Simulation summary

Compound & Symmetry & Functional & Remark & Computed band-gap energy [eV] & measured \\
\hline
BeCN2 & Cmc21 & r2SCAN+rVV10 & - & 3.40 & - \\
kalistrontite (potassium strontium sulfate) & - & HSE06 & - & 7.92 & - \\
pseudowollastonite-type SrGeO3 & C2/c & GW (G0W0 from r2SCAN) & - & 6.42 & band gap 5.2 eV (optical transmission) \\
NaNi₂F₆ & Pmn2₁ & r2SCAN+U & - & 0.00 & - \\
RbLuO₂ & R3̄m & HSE06 & - & 5.04 & - \\
Sc₂RuB₆ & P2/m & PBE & - & 0.00 & - \\
Cs₂CaSnTe₄ & I4̄2m & HSE06 & - & 2.03 & - \\
NdBi₂O₄Cl & P4/mmm & PBE & 4f levels left out & 1.27 & - \\
magnesium diiodide & Fm3̄m & r2SCAN+rVV10 & - & 1.34 & - \\
NaSrP & P6̄2m & HSE06 & - & 2.04 & - \\
Li₂Ba₂YN₃ & P3m1 & rev-vdW-DF2 & - & 0.00 & - \\
cesium manganese triiodide & P6₃/mmc & r2SCAN+rVV10 & - & 2.72 & - \\
NaMgAlF₆ & P3̄1c & r2SCAN & - & 8.45 & - \\
CrWO₃(OH)₃ & R3 & r2SCAN & - & 2.34 & - \\
MnCo₄Al₃ & Im3̄m & r2SCAN & - & 0.00 & - \\
LuAuS₂ & P2₁/c & r2SCAN & - & 2.40 & - \\